Computed values

| formula | symmetry | method | volume per atom [Å3/atom] | measured |
|---|---|---|---|---|
| NiAs-type MoN | P6_3/mmc, no. 194 | HSE06 | 9.7 | MoN (P63mc): volume 10.01 Å³/atom (diffraction) |